Computed values

tetragonal rutile VO2 | PBE | elastic constant C13 146.0 GPa | elastic constant C33 441.0 GPa | elastic constant C44 125.9 GPa | νH 0.280
GaVC2 (space group P63mc) | PBE | elastic constant C13 91.92 GPa | elastic constant C33 283.2 GPa | elastic constant C44 39.11 GPa | νH 0.340 | polycrystalline longitudinal sound velocity 7.029 km s⁻¹ | transverse sound velocity vt of the polycrystalline aggregate 3.464 km s⁻¹
Mo1 N1 (space group P63/mmc), with the lattice vectors of NbN | PBE | elastic constant C13 159.0 GPa | elastic constant C33 478.1 GPa | elastic constant C44 45.89 GPa
Ru2 Ta1 Ti1 (space group P4/mmm) | PBE | elastic constant C13 208.4 GPa | elastic constant C33 291.9 GPa | elastic constant C44 88.00 GPa | direction-averaged Drude plasma frequency 4.545 eV | intraband plasma energy for polarisation parallel to the basal plane 4.465 eV | unscreened plasma frequency along c 4.701 eV
CuAu-ordered Ga2AsSb (space group P-4m2) | PBEsol (remark: doubtful) | elastic constant C13 41.57 GPa | elastic constant C33 93.27 GPa | elastic constant C44 42.26 GPa
Ru2 Ti1 W1 (space group P4/mmm) | PBEsol | elastic constant C13 227.7 GPa | elastic constant C33 375.9 GPa | elastic constant C44 120.8 GPa | νH 0.322 | polycrystalline longitudinal sound velocity 5.855 km s⁻¹ | transverse sound velocity vt of the polycrystalline aggregate 3.002 km s⁻¹
I1 Y1 (space group P-3m1) | vdW-DF-cx | elastic constant C13 9.96 GPa | elastic constant C33 45.07 GPa | elastic constant C44 10.30 GPa | νH 0.275
portlandite (CaH2O2) | r2SCAN+rVV10 | elastic constant C13 17.83 GPa | elastic constant C33 60.07 GPa | elastic constant C44 15.39 GPa | νH 0.262; vs measured: C13 8.4 GPa (single crystal, Brillouin scattering), C33 35.4 GPa (single crystal, Brillouin scattering), C44 11.4 GPa (single crystal, Brillouin scattering), Poisson's ratio 0.305
CuAu-ordered InGaP2 | PBEsol | elastic constant C13 56.57 GPa | elastic constant C33 113.2 GPa | elastic constant C44 52.45 GPa | νH 0.270 | theoretical Vickers hardness (Hv, empirical model) 6.114 GPa | polycrystalline longitudinal sound velocity 5.333 km s⁻¹
tetragonal HfH2 | r2SCAN | elastic constant C13 125.3 GPa | elastic constant C33 191.6 GPa | elastic constant C44 40.69 GPa | νH 0.423 | polycrystalline longitudinal sound velocity 4.052 km s⁻¹ | transverse sound velocity vt of the polycrystalline aggregate 1.481 km s⁻¹
Al1 N3 Sc1 Y1 (space group P3m1) | PBE | elastic constant C13 86.97 GPa | elastic constant C33 410.8 GPa | elastic constant C44 113.0 GPa | νH 0.258 | polycrystalline longitudinal sound velocity 8.318 km s⁻¹ | transverse sound velocity vt of the polycrystalline aggregate 4.753 km s⁻¹
Janus SnSSe (space group P3m1) | PBE+D3(BJ) | elastic constant C13 15.87 GPa | elastic constant C33 31.68 GPa | elastic constant C44 11.24 GPa | νH 0.247
As2 Ga3 P1 (space group P3m1), with the lattice vectors of In3PAs2 | PBE (remark: doubtful) | elastic constant C13 -3.42 GPa | elastic constant C33 58.69 GPa | elastic constant C44 25.45 GPa
Mo1 Se1 Te1 (space group P63mc) | LDA | elastic constant C13 14.82 GPa | elastic constant C33 55.03 GPa | elastic constant C44 20.79 GPa | νH 0.208
Ba3 S2 Se1 (space group P-6m2) | PBEsol | elastic constant C13 28.04 GPa | elastic constant C33 83.46 GPa | elastic constant C44 26.23 GPa | νH 0.281 | polycrystalline longitudinal sound velocity 3.942 km s⁻¹ | transverse sound velocity vt of the polycrystalline aggregate 2.176 km s⁻¹
Al2 As1 P1 (space group R3m) | PBE | elastic constant C13 37.32 GPa | elastic constant C33 149.4 GPa | elastic constant C44 38.27 GPa | νH 0.257 | theoretical Vickers hardness (Hv, empirical model) 6.542 GPa | polycrystalline longitudinal sound velocity 6.648 km s⁻¹